First-principles data

Formula  Symmetry  System  Functional  Remark  Result  measured
ferric arsenate  P-1  -  HSE06  -  computed widest gap in the density of states around E_F 4.143 eV; computed ε(lowest unoccupied) − ε(highest occupied) 4.143 eV; max. atomic spin moment m_s 4.076 μB  FeAsO4 (P21/c): ordered moment 4.01 μB (for Fe, 4.2 K, time-of-flight neutron powder diffraction)
Nb2Zn3Ga  R-3m  Sc substituting for Nb, 1 in 8  r2SCAN  -  a 5.005 Å; unit-cell edge length c 12.49 Å; average bond length at the dopant site (16 nearest neighbors) 3.014 Å; ΔV_atom/V_atom 1.205 %  -
HgCs4P2  R-3m  -  LDA  -  electron effective mass m* 0.29 m₀  -
Ga3Ba4Ge  Pmm2  neutral Ge on the Ga site (site 2 of 3), periodic cell with 32 atoms  HSE06  -  N(E) within ~0.4 eV of E_F 0.648 states/eV per atom  -
Ba2P  Fd-3m  (001) surface, 9.8 Å film  r2SCAN  -  average nearest-neighbour interatomic distance 3.133 Å; z_max − z_min of the slab's atomic positions 6.992 Å; smallest interatomic separation 3.089 Å  -
Pd2PtZr  P4/mmm  neutral Pt vacancy defect, periodic cell with 32 atoms  HSE06  doubtful: the average over energy may be far from the value at the Fermi level itself, and can even change the other way  N(E) within ~0.4 eV of E_F 0.353 states/eV per atom  -
Ga10AgLa2  C2/m  neutral Ga vacancy defect (site 1 of 4), periodic cell with 26 atoms  PBEsol  doubtful: the k-mesh, or the interpolation on it, may be too coarse  N(E) within ~0.4 eV of E_F 0.338 states/eV per atom  -
YHBrI  P6_3mc  nanosheet, 3-layer-thick film  rVV10  doubtful  ionization potential (IP) 5.75 eV  -
Ru2EuP2  I4/mmm  Os at the Ru position, 1 out of 10  PBEsol  -  N(E) within ~0.4 eV of E_F 1.222 states/eV per atom; DOS spin polarization near E_F 71.90 %; M_tot per cell 33.8 μB; max. atomic spin moment m_s 6.676 μB  -
Sc6Mg2N(111)  Fm-3m  thickness t = 20.9 Å  HSE06  doubtful: it includes the strain energy of another functional's geometry  surface energy γ 1.25 J/m^2  -
Cr3N2  -  (0001) surface slab, ca. 7 Å thick, outermost nitrogen exchanged for carbon  r2SCAN  -  work function 6.04 eV  -
AlCr5(100)  Cmmm  thickness t = 8.2 Å  BLYP  doubtful: it includes the strain energy of another functional's geometry  surface energy γ 2.06 J/m^2  -
CdLu  -  (110) surface slab, ca. 13 Å thick, outermost cadmium exchanged for mercury  HSE06  -  computed band gap 0.00 eV  -
Ca4GeSe5  I4  -  revTPSS  -  computed band gap 2.17 eV  -
CuAsF5  C2/c  -  PBEsol+D3(BJ)  not the ground state; doubtful  max. atomic spin moment m_s 0.627 μB  -
In3Ga2P4Sb  Cm  -  HSE06  -  volume per atom 25.1 Å^3/atom  -